Computed values

[HSE] C2H5LiO2 in Pbca: calculated energy band gap = 6.69 eV
[r²SCAN] YGeF7 in P21/c: calculated energy band gap = 7.24 eV
[r²SCAN] BiRhSe in P21/c: calculated energy band gap = 0.00 eV
[HSE] CaMg2Ga2N4 in Cm: calculated energy band gap = 2.87 eV
[HSE] NaB13C2 in Imma: calculated energy band gap = 3.38 eV
[GW (G0W0@r2SCAN)] Mg8ZnN6 in P63/mcm: calculated energy band gap = 2.62 eV
[HSE] C18H12N2O4Zn in P-1: calculated energy band gap = 3.96 eV
[HSE] Gd2O2(CN2) in P63/mmc: calculated energy band gap = 5.09 eV
[GW (G0W0@r2SCAN)] RhTeCl in C2/m: calculated energy band gap = 1.47 eV [measured: band gap = 0.7 eV (295 K, transmission EELS excitation onset)]
[HSE] CsWH2F8 in P-1: calculated energy band gap = 2.16 eV
[r²SCAN] TlCuO in I-4m2: calculated energy band gap = 0.85 eV
[r²SCAN] Sc4CoNi2Pt in R-3m: calculated energy band gap = 0.00 eV
[HSE] TiW(PO4)3 in R3c: calculated energy band gap = 1.73 eV
[GW (G0W0@HSE06)] SrZn2Sb2 in P-3m1: calculated energy band gap = 0.54 eV [measured: band gap = 0.27 eV (polycrystal, thermal gap from the Seebeck maximum)]
[r2SCAN+U] Pb2TiVO6 in I4mm: calculated energy band gap = 1.84 eV
[r²SCAN] ScSe2 in C2/m: calculated energy band gap = 1.38 eV
[HSE] C12H22N2O2S2 in P-1: calculated energy band gap = 5.40 eV
[HSE] Ag2CoAlF7 in P-1: calculated energy band gap = 3.26 eV
[HSE] C16H13ClO2 in P21: calculated energy band gap = 2.88 eV
[HSE] Cs3Rb2Cl3F2 in I4/mmm: calculated energy band gap = 5.88 eV
[r²SCAN] LaRuP in P213: calculated energy band gap = 0.00 eV
[HSE] Na2AgPSe4 in I-4: calculated energy band gap = 1.83 eV
[HSE] C18H22CoN4O16 in P-1: calculated energy band gap = 2.50 eV
[r²SCAN] Ba2Cu12Zn5 in R-3m: calculated energy band gap = 0.00 eV
[r²SCAN] BaCaGa4O8 in P-31m: calculated energy band gap = 3.47 eV
[r²SCAN] Ta2WCr in Fm-3m: calculated energy band gap = 0.00 eV
[r²SCAN] La21Mn8Sn7C12 in Fm-3m: calculated energy band gap = 0.00 eV
[r2SCAN+rVV10] Ba6RhS2Br3 in C2/m: calculated energy band gap = 0.00 eV
[HSE] BaSr7Cu3Co5O24 in Cm: calculated energy band gap = 0.00 eV
[HSE] CrF5 in Pbcm: calculated energy band gap = 3.11 eV
[HSE] FrRb2Au3 in P4/mmm: calculated energy band gap = 0.56 eV
[r²SCAN] La2Ni3Al9 in C2/c: calculated energy band gap = 0.00 eV